## Al3BN4 [R3m, rhombohedral]
HSE06 results
computed direct band gap: 5.092 eV

## Ga3BP3Sb [Amm2, orthorhombic], with the lattice vectors of Al3BP3Sb
AK13 results
computed direct band gap: 1.587 eV

## LiCu3SSe [P3m1, trigonal]
LDA results
computed direct band gap: 0.731 eV

## LaBrI2 [Cmcm], +3% biaxial strain in the (010) plane, other dimensions held
B3PW91 results
computed direct band gap: 4.029 eV

## CuGePS [R3m, rhombohedral], shear strain of +1.12% between the [1-100] and [11-20] directions
HSE06 results
remark: doubtful
computed direct band gap: 0.627 eV

## Ba4BiAsO8 [Cmmm], -1.5% uniaxial strain along [100]
vdW-DF-cx results
computed direct band gap: 2.156 eV

## Cd3SSe2 [C2/m, monoclinic]
r2SCAN results
computed direct band gap: 0.463 eV

## vacancy-ordered double perovskite Rb2SnCl6, +2% uniaxial deformation along [001]
LDA results
computed direct band gap: 2.208 eV
experiment: unstrained Rb2SnCl6 (Fm-3m): optical gap 4.42 eV (powder, diffuse reflectance)

## Mg3BN3 [P4/mmm], at 5 GPa
B1WC results
computed direct band gap: 1.483 eV

## AuSbS2 [Pm, monoclinic]
r2SCAN+D3(BJ) results
computed direct band gap: 0.941 eV

## B-type Sc2O3 [C2/m, monoclinic]
DD-RSH-CAM+SOC results
computed direct band gap: 6.919 eV
experiment: Sc2O3 (bixbyite, Ia-3): band gap 6.3 eV

## SrCaCdAsSb [Cmc2_1, orthorhombic], +1% uniaxial deformation along [100]
M11 results
computed direct band gap: 5.316 eV

## Sc5Al2N7 [R-3m, rhombohedral], +1.5% biaxial strain in (0001), no Poisson relaxation
r2SCAN+rVV10 results
computed direct band gap: 1.782 eV

## AlInO2 [I4mm]
DD-r2SCANH results
computed direct band gap: 4.455 eV

## CdTiO3 [Cmc2_1, orthorhombic], with the lattice vectors of ZnTiO3
HSE12 results
computed direct band gap: 4.404 eV
experiment: unstrained CdTiO3 (Pnma): band gap 2.8 eV (powder, diffuse reflectance)

## Ga2AlBP4 [P-42m, tetragonal]
evGW@r2SCAN results
computed direct band gap: 2.132 eV

## Na3Li3TePo2 [Imm2, orthorhombic], +0.75% uniaxial deformation along [001]
SCAN results
computed direct band gap: 2.294 eV

## Li2BiSbSe4 [P2/m, monoclinic]
evGW0@PBEsol results
computed direct band gap: 1.313 eV

## SrAg2S2 [I4_1/amd, tetragonal], +1% uniaxial deformation along [110]
M11-L results
computed direct band gap: 2.407 eV

## RbKPdBr4 [Pmmm], +3.38% shear strain between [001] and [100]
HSE06 results
computed direct band gap: 2.638 eV

## Li3Cl2At [Imm2, orthorhombic], +2.4% biaxial strain in (001), no Poisson relaxation
MN15-L results
computed direct band gap: 3.185 eV

## GaSbSe4 [P-42c, tetragonal]
HSE06+D3 results
computed direct band gap: 2.375 eV

## Rb2ZnO2 [I4/mmm, tetragonal]
mBJ results
computed direct band gap: 3.539 eV

## Al8P7As [F-43m], on the lattice of Ga8P7As
HISS results
computed direct band gap: 2.411 eV

## Ti2Rh2AsP [P-4m2, tetragonal]
optB86b-vdW results
computed direct band gap: 0.830 eV

## SnSiO4 [Cmmm], -4.5% biaxial strain in the (001) plane
DD-r2SCANH results
computed direct band gap: 6.289 eV

## Mg3ZnO4 [C2/m], +1.5% biaxial strain in the (100) plane
HSE06 results
computed direct band gap: 5.302 eV

## Hg3Te2Cl2 [I2_13, cubic]
B3LYP results
computed direct band gap: 3.301 eV
experiment: smallest direct gap 2.82 eV (295 K, absorption edge)

## RbBrF6 [R-3m, rhombohedral], +3% biaxial strain in (10-10), no Poisson relaxation
HSE06 results
computed direct band gap: 5.407 eV
strain energy per atom: 2.520 meV per atom
average in-plane normal stress (+ tensile, − compressive): 0.686 GPa

## 2H delafossite AgAlO2
PBEsol+D3(BJ) results
computed direct band gap: 2.700 eV

## KLi2P [Pmmn, orthorhombic]
HSEsol results
computed direct band gap: 1.692 eV

## SrCa2SiCl2 [Immm, orthorhombic], with the lattice vectors of SrPb2SiCl2
HSE06 results
computed direct band gap: 0.307 eV